DFT results

Formula  Space group  Case  Method  Remark  Volume [Å³ per atom]  observed
Ti₄MnPd₃  #123  -  r2SCAN  -  14.8  -
Cu₂CdSiTe₃S  #7  -  PET-MAD-S 1.6+D3(BJ) (machine-learned potential)  -  25.1  -
ZnCd₅S₂Te₄  #156  -  LDA  -  28.5  -
La₇YO₁₂  #6  -1.6% biaxial strain in the (001) plane  r2SCAN  -  15.2  -
SrCa2Cu9  R-3m  -2% biaxial strain in the (0001) plane  PET-OMat-S (machine-learned potential)  -  16.4  -
Ta₃Cu₅  #123  -  r2SCAN  -  14.0  -
Cd₂WNbN₄  #187  at 5 GPa  r2SCAN  -  11.4  -
K₄OBr₂  #139  +1% uniaxial strain along [110]  PBEsol  -  30.9  unstrained K4OBr2 (I4/mmm): volume 31.25 Å³/atom (diffraction)
WCuAl  #74  -  PET-OMAD-S (machine-learned potential)  -  13.2  -
NbWB₂  #2  -  PET-OMAD-S (machine-learned potential)  -  10.7  -
AgAu₂PSe₄  #121  -  PET-MAD-S 1.6+D3(BJ) (machine-learned potential)  -  24.1  -
Ta₂Mn₃Al  #123  -  PBEsol  -  13.5  -
OsS₂Br₁₂  #12  at 0.5 GPa  r²SCAN+rVV10  -  29.9  -
CuSnBi  #166  -  HISS  doubtful: it relaxed to a cell whose proportions differ from the given one's by over 8%  24.6  -
PbPtN  #131  -  PBEsol  -  18.9  -
YCo₃  #166  +1.6% uniaxial strain along [0001]  MACE-MPA-0 (machine-learned potential)  -  14.7  unstrained YCo3 (R-3m): volume 14.77 Å³/atom (diffraction)
Zn₃STe₂  #21  -2.25% biaxial strain in the (001) plane  r2SCAN  -  22.4  -
LaZn₂GeC  #63  -0.8% biaxial strain in the (001) plane  r2SCAN  -  17.4  -
Sr₅Cd  #123  -  HSE06  -  49.0  -
Y₂Ag₂ZrTiS₈  #12  -  HSE06  -  22.9  -
AgPS  Pnma  -  r2SCAN  -  20.7  -
Gd3NbO7  C2221  -  SevenNet-l3i5 (machine-learned potential)  -  14.2  -
Pb6Zn4Se2TeS7  Pm  -  PET-OMat-S (machine-learned potential)  -  26.5  -
HfZrIn6  P4/nmm  -  PBEsol  -  21.6  -